Simulation summary

According to PBEsol, the (1 0 0) facet of Ag$_4$TeO$_5$ (space group I4/m) (12.4 Å film) has an electron work function of 6.32 eV.

At the HSE12s level, rock-salt gallium telluride shows a DOS within ~0.2 eV of E$_F$ of 0.371 states/eV per atom and a mean magnitude of the group velocity on the Fermi surface of 12.16 10⁵ m/s.

According to MACE-MPA-0 (machine-learned potential), intermetallic WMoIrAg (space group Pmm2) (remark: without LO-TO splitting) has a highest-frequency Γ mode without LO–TO splitting of 187 cm⁻¹.

According to PET-MAD-S 1.6 (machine-learned potential), a neutral W antisite on the Mo site in intermetallic TaW$_5$Mo$_2$ (space group I4/mmm) (32-atom cell, from the pure elements) has an E$_f$ of -0.03 eV.

According to r²SCAN, the (1 1 0) facet of intermetallic Pd$_2$ZnIn (space group Fm-3m) (11.1 Å film) has an electron work function of 4.59 eV.

At the r²SCAN+D3(BJ)-ATM level, Zr$_4$AsSe$_3$S$_2$ (space group C2/m) (remark: doubtful: it includes the strain energy of another functional's geometry) shows an energy relative to the composition-weighted average of Zr$_4$AsSe$_5$ and Zr$_4$AsS$_5$ in their C2/m forms of -4.157 meV per atom.

At the MS-PBEl level, the (1 1 0) facet of intermetallic HfTa$_5$Mo$_4$ (space group P4/mmm) (9.1 Å film) shows an electron work function of 4.44 eV.

At the HSE06 level, a Ge atom occupying a Sb lattice site in double perovskite ScBa$_2$SbO$_6$ (1 in 4) (remark: doubtful: it includes the strain energy of another functional's geometry) shows a substitution energy E$_{sub}$ of 2.46 eV.

According to rev-vdW-DF2, Ga$_4$Zn$_2$Se$_5$S$_3$ (space group Pm) has an energy relative to the composition-weighted average of ZnGa$_2$Se$_4$ and ZnGa$_2$S$_4$ in their R3m forms of 4.298 meV per atom.

According to r²SCAN, the (101) surface of CaY2O2 (space group I4/mmm) (11.3 Å film) has an average distance from each atom to its closest neighbor of 2.472 Å, a geometric slab thickness excluding atomic radii of 9.772 Å and a separation of the closest pair of atoms of 2.136 Å.

According to HSE06, a S atom occupying an O lattice site in WNa$_3$O$_4$Cl (space group P4/nmm) (1 in 16) has a substitution energy E$_{sub}$ of 2.63 eV.

According to PBEsol, the (010) surface of YPt2In (space group P21/m) (10.9 Å film) (remark: doubtful) has a DOS within ~0.2 eV of E$_F$ of 0.533 states/eV per atom.

According to HSE06, a Sb atom occupying a Hg lattice site (next to 1 Se and 3 Te) in Hg$_2$Cd$_4$Se$_3$Te$_3$ (space group P3m1) (1 in 6) (remark: doubtful: it includes the strain energy of another functional's geometry) has a substitution energy E$_{sub}$ of 2.10 eV.

At the r²SCAN+rVV10 level, a neutral Sn antisite on the Te site (next to 2 Hg, 1 Pb and 3 Sn) in lead tin mercury telluride (Pb$_2$Sn$_3$HgTe$_6$) (space group P-1) (36-atom cell, from the pure elements) (remark: doubtful: it includes the strain energy of another functional's geometry) shows an E$_f$ of 0.84 eV.

At the LDA level, a Nb atom occupying an In lattice site in D019 InTi$_3$ (1 in 6) (remark: doubtful: it includes the strain energy of another functional's geometry) shows a substitution energy E$_{sub}$ of 1.36 eV.

According to HSE12, the (1 0 1) facet of calcium lanthanum oxide (CaLa$_2$O$_2$) (space group I4/mmm) (12.0 Å film) has a DOS within ~0.2 eV of E$_F$ of 0.446 states/eV per atom.

At the r²SCAN level, Cd$_4$S$_2$SeTe (space group Amm2) shows a lattice parameter a of 4.332 Å, a lattice parameter b of 8.660 Å, a unit cell dimension c of 12.19 Å, a crystal density of 5.230 g/cm^3, an average distance from each atom to its closest neighbor of 2.607 Å and an average distance from Cd to its 4 nearest neighbors of 2.651 Å.

At the HISS level, the (0001) facet of intermetallic Pd$_3$In (space group P6$_3$/mmc) (20.4 Å film) shows an electron work function of 4.84 eV.

At the PBEsol level, Y6Ga2SeS11 (space group Cm) shows an energy relative to the composition-weighted average of Y$_3$GaS$_6$ and Y$_3$GaSe$_6$ in their Cmc21 forms of -1.006 meV per atom.

According to rVV10, Nb$_{10}$Se$_3$O (space group Amm2) (remark: doubtful: the cell and its end members may not have kept one structure) has an energy relative to the composition-weighted average of Nb$_5$O$_2$ and Nb$_5$Se$_2$ in their I4/mmm forms of 49.64 meV per atom.

At the HSE06 level, Zn$_4$CdSe$_4$Te (space group Imm2) shows a cell volume per atom of 25.4 Å³ per atom.

At the r²SCAN level, intermetallic Ba$_2$ZnIn (space group Fm-3m) shows a ΔH$_f$ of -0.34 eV per atom.

According to r²SCAN, a neutral missing Ni atom in intermetallic Sc$_2$RuNi (space group Fm-3m) (32-atom cell, from the pure elements) has an E$_f$ of 1.52 eV.

According to r²SCAN, GaAl5 (space group P-3m1) has a lattice parameter a of 2.831 Å, a unit cell dimension c of 13.87 Å, a crystal density of 3.530 g/cm^3, an average distance from each atom to its closest neighbor of 2.824 Å and a separation of the closest pair of atoms of 2.821 Å.

At the r²SCAN level, Ga substituting for Cd in Cs3CdCl5 (space group I4/mcm) (1 in 4) shows a substitution energy E$_{sub}$ of 1.44 eV.

According to HSE12s, 2H-tungsten ditelluride (space group P6$_3$/mmc) has a computed largest energy gap near the Fermi level of 1.134 eV and a computed occupied-unoccupied gap of 1.134 eV. In the lab, WTe2 (1T' monolayer, Pmn21) shows a band gap of 0.06 eV (monolayer, film, doped, ARPES).

At the PBEsol level, vanadium iridium carbide (V$_2$IrC) (space group R3m) shows a DOS within ~0.2 eV of E$_F$ of 0.586 states/eV per atom, a mean magnitude of the group velocity on the Fermi surface of 3.052 10⁵ m/s, a VRH shear modulus G of 154.9 GPa, a Young's modulus (Voigt–Reuss–Hill average) of 395.7 GPa, an elastic constant C$_{11}$ of 502.4 GPa and an elastic constant C$_{12}$ of 180.9 GPa.

According to HSE06, a Pb atom occupying a Rh lattice site in CsCl-type InRh (space group Pm-3m) (1 in 16) has a DOS within ~0.4 eV of E$_F$ of 0.403 states/eV per atom.

According to PBEsol+SOC, Ag substituting for Mg in MgLa2GeO6 (space group R-3) (1 in 4) has a total spin moment per cell of 0.984 μB, a highest spin moment of any atom of 0.409 μB and a maximum absolute site-resolved orbital moment m$_{orb}$ of 0.079 μB.

At the TM level, BiLaKCsSe$_4$ (space group P2/m) shows a ΔH$_f$ of -1.33 eV per atom.

According to r²SCAN, a Sb atom occupying a Te lattice site (site 3 of 6) in magnesium beryllium cadmium telluride (Mg$_2$BeCd$_3$Te$_6$) (space group P3m1) (4.17% Sb) has a lattice parameter a of 4.495 Å, a unit cell dimension c of 22.42 Å, a mean dopant-site bond length (CN = 4) of 2.781 Å and a per-atom volume change ΔV/V$_0$ of -0.024 %.

According to LDA, a neutral missing Au atom (site 1 of 2) in intermetallic Nb$_{13}$Au$_3$ (space group Pmmm) (32-atom cell) has a DOS within ~0.4 eV of E$_F$ of 1.113 states/eV per atom.